[GGA-PBE] Zr6FeGa2 [P-62m]: cell volume per atom = 20 Å³/atom
[GGA-PBE] B-phase vanadium(IV) oxide: formation enthalpy = -2.4 eV atom⁻¹ [experimental value: V2O4 (lenoblite): formation enthalpy = -1435 kJ/mol (298 K)]
[r²SCAN] Ho3Mg3PtIn2 [No. 189] (remark: 4f moments left out): net magnetic moment μ = 0.0 μ_B/atom
[HSE06] rhombohedral lanthanum oxide fluoride: computed electronic band gap = 5.8 eV
[GGA-PBE] VOCl [Pmmn]: cell volume per atom = 19 Å³/atom [experimental value: volume = 16.44 Å³/atom (diffraction)]
[r²SCAN] NiMnSbO6 [No. 12]: highest magnetic moment on any atom = 2.60 Bohr magnetons, μ0M = 0.51 T, abs(P(EF)) = 100 %, energy change from FM to the most stable non-FM ordering = 13 meV per magnetic atom
[r²SCAN+U] lithium chromite [No. 160]: highest magnetic moment on any atom = 2.41 Bohr magnetons, μ0M = 0.00 T, energy change from FM to the most stable non-FM ordering = -53 meV per magnetic atom [experimental value: LiCrO2 (R-3m): ordered moment = 2.68 μB (for Cr, give or take 0.13)]
[GGA-PBE] RuPS [No. 14]: computed electronic band gap = 1.2 eV